Simulation summary

formula & symmetry & case & functional & remark & result & experimental value \\
\hline
trigonal MnCo$_{3}$Al$_{2}$ & P$\bar{3}$m1 & +3% uniaxial strain along [0001] & PBEsol+SOC & - & near-Fermi-level density of states (DOS, window half-width ≈ 0.4 eV) 0.638 states/eV per atom; max. atomic spin moment m$_{s}$ 2.713 μ_B; max. abs. orbital moment on a single atom 0.016 μ_B & - \\
rhombohedral Sc$_{2}$TiSbO$_{6}$ & R3 & - & PBEsol & - & max. atomic spin moment m$_{s}$ 0.263 μ_B & - \\
monoclinic LiRuO$_{3}$ & P2$_{1}$/m & - & r2SCAN & - & mean atomic volume 11.5 Å^3/atom & - \\
rhombohedral NaBrF$_{6}$ & R$\bar{3}$m & - & PBEsol & doubtful & CBM effective mass 1.83 mₑ & - \\
hexagonal copper carbodiimide & P6$_{3}$/mmc & - & LDA & - & mean atomic volume 9.5 Å^3/atom & CuCN2 (Cmcm): volume 10.86 Å³/atom (diffraction) \\
MoPtAl & Cmmm & - & PBEsol & - & near-Fermi-level density of states (DOS, window half-width ≈ 0.2 eV) 0.495 states/eV per atom; Voigt–Reuss–Hill shear modulus 59.30 GPa; E$_{Hill}$ 162.7 GPa; Voigt-Reuss-Hill Poisson ratio ν$_{VRH}$ 0.372; longitudinal wave speed c$_{L}$ in a polycrystal 4.978 km/s; polycrystalline transverse sound velocity 2.247 km/s & - \\
EuNi4Sb2 & R-3m & - & PBEsol & - & near-Fermi-level density of states (DOS, window half-width ≈ 0.2 eV) 1.091 states/eV per atom; DOS spin polarization near E$_{F}$ 47.13 %; max. atomic spin moment m$_{s}$ 6.771 μ_B & - \\
Sn2ZrS3Te3 & P3m1 & - & r²SCAN+rVV10 & - & E$_{form}$ -0.68 eV atom⁻¹ & - \\
tetragonal Zn$_{3}$SnSe$_{4}$ & I$\bar{4}$2m & - & PBE0-1/3 & - & theoretical minimum direct band gap 3.187 eV & - \\
monoclinic SnSeTe & C2/m & - & rVV10 & - & mean atomic volume 29.7 Å^3/atom & - \\
Zr2Hf2S7Se & Cm & - & MACE-MPA-0 (machine-learned potential) & - & softest optical mode frequency at q = 0 (negative if unstable) 42.97 cm⁻¹ & - \\
tetragonal Zr$_{3}$Fe$_{2}$Cu & P4/mmm & - & PBEsol & - & E$_{form}$ -0.20 eV atom⁻¹ & - \\